r2SCAN run on tetragonal HgGa2Po4 (I-42m), (101) surface, d_slab = 16.5 Å finished: average distance from each atom to its closest neighbor = 2.733 Å, film thickness measured between the outermost atomic centers = 15.76 Å, min. internuclear distance = 2.616 Å
PBEsol run on BaPt2CuGa4 (R-3m), neutral Pt-on-Ga antisite (10-fold site), 32-atom cell, from the pure elements finished: formation energy E_f = 0.15 eV
r2SCAN+D3(BJ)-ATM run on tetragonal Sc4In2O (I4/mmm), (001) surface, d_slab = 22.6 Å finished: specific surface energy = 0.92 J/m^2
rev-vdW-DF2 run on monoclinic Bi8Te9S3 (Pm) finished: alloy formation enthalpy from the Pnma parent compounds Bi2S3 and Bi2Te3 = 23.50 meV/atom
optB88-vdW run on CuBi, In-on-Bi substitution (In_Bi) (11-fold site) in a sheet, 1 of 16 replaced (remark: doubtful) finished: work function Φ = 3.95 eV
PBEsol run on CoNiAs (F-43m) finished: formation energy = -0.21 eV atom⁻¹
MACE-MPA-0 (machine-learned potential) run on tetragonal Au3Cu2 (I4/mmm) (remark: without LO-TO splitting) finished: maximum zone-center phonon frequency (no LO-TO splitting) = 181 1/cm
r2SCAN+SOC run on La3NiCu3 (P-1), Fe substituting for Cu (next to 2 Cu), 1 in 12 finished: average DOS within approximately ±0.4 eV of the Fermi level = 0.728 states/eV per atom
PET-OMat-S (machine-learned potential) run on hexagonal Hf6CuAs2 (P-62m) finished: mean atomic volume = 19.1 Å^3/atom
r2SCAN run on tetragonal Hg2STe (I-42d), Br-on-S substitution (Br_S), 1 of 8 replaced finished: ΔE_sub = -0.20 eV
PBEsol run on tetragonal WIr8 (I4/mmm) finished: average DOS within approximately ±0.4 eV of the Fermi level = 0.794 states/eV per atom
HISS run on rhombohedral TaNbC2 (R3m), P-on-C substitution (P_C) (site 3 of 8), doped with 4.17% phosphorus finished: average DOS within approximately ±0.4 eV of the Fermi level = 0.257 states/eV per atom
r2SCAN run on fluorite-type PtAl2 (Fm-3m), W-on-Pt substitution (W_Pt), 1 of 8 replaced finished: average DOS within approximately ±0.4 eV of the Fermi level = 0.454 states/eV per atom
PBEsol run on hexagonal Ti3Fe3AsP2 (P-62m) finished: formation energy = -1.01 eV atom⁻¹
HSE06 run on orthorhombic MgHg2Se3 (Imm2), (100) surface, d_slab = 10.8 Å finished: calculated lowest direct band-gap energy E_dir = 1.748 eV
HSE06 run on triclinic Pb7STe6 (P-1), Na-on-Pb substitution (Na_Pb) (site 4 of 4), 1 of 14 replaced finished: calculated widest gap in the density of states around E_F = 1.070 eV, calculated energy separation between the highest filled and lowest empty states = 0.000 eV
HSE06 run on rhombohedral InGaZnO4 (R3m), Rh-on-Zn substitution (Rh_Zn), 1 of 7 replaced (remark: doubtful) finished: calculated widest gap in the density of states around E_F = 1.181 eV, M_tot per cell = 1 μ_B; vs measured: undoped InGaZnO4 (R-3m): band gap = 3.27 eV (powder, optical gap)
optB88-vdW run on triclinic Ba3Zn3Ga (P-1), Sr-on-Ba substitution (Sr_Ba) (7-fold site), 1 of 12 replaced (remark: doubtful: it includes the strain energy of another functional's geometry) finished: ΔE_sub = 0.00 eV
r2SCAN run on Zr2Ir2NiCuAl2 (P-4m2), Hf substituting for Zr, 25% Hf finished: average DOS within approximately ±0.4 eV of the Fermi level = 0.597 states/eV per atom
r2SCAN run on PdNiCu4, film with its surfaces parallel to the (110) planes, film thickness ~9 Å finished: work function Φ = 4.79 eV
r2SCAN+D3(BJ) run on rhombohedral TiF (R-3m), isolated sheet, 4L finished: average DOS within approximately ±0.2 eV of the Fermi level = 0.327 states/eV per atom
r2SCAN run on SiC (P3m1), Li substituting for Si (site 5 of 5), 1 in 35 finished: a = 3.085 Å, lattice constant c = 12.62 Å, average distance from the impurity site to the 4 nearest atoms = 2.089 Å, ΔV/V (per-atom volumes) = 0.687 %
MACE-MPA-0 (machine-learned potential) run on BiAlO3 (Pcca), (001) surface, 4.9 Å film finished: specific surface energy = 0.90 J/m^2
HSE12 run on monoclinic Al2S3 (C2/m), (100) surface, d_slab = 22.3 Å finished: ionization potential = 7.06 eV